1. CuFeSe2 in P-42m: revPBE+D3 (remark: D3 may have made this false) formation energy per atom -0.22 eV/atom
2. CoHoO3 in Pnma: B3LYP (remark: 4f levels left out) theoretical bandgap energy 3.32 eV
3. FeO4S in Pnma: HSE06+D3 (remark: D3 may have made this false) theoretical bandgap energy 4.01 eV
4. Fe3Si in Fm-3m: B3LYP spin moment per Fe atom 2.91 Bohr magnetons [measured: ordered moment 1.35 μB (DO3 ordered, for Fe, polarized neutron diffraction)]
5. α-C2Th: GGA-PBE cell volume per atom 15.6 Å³ per atom [measured: volume 14.69 Å³/atom (diffraction)]
6. Ba2V2Te2O11 in P21/m: BLYP lattice parameter a 7.820 Å, length of lattice vector b 7.889 Å, lattice parameter c 9.941 Å, β angle 94.28 °
7. beta-K2O4S: HSE cell volume per atom 15.9 Å³ per atom [measured: volume 15.17 Å³/atom (50 K, diffraction)]
8. pyrochlore Hf2La2O7: r2SCAN+rVV10, corrected for spin-orbit coupling theoretical lowest direct bandgap 4.83 eV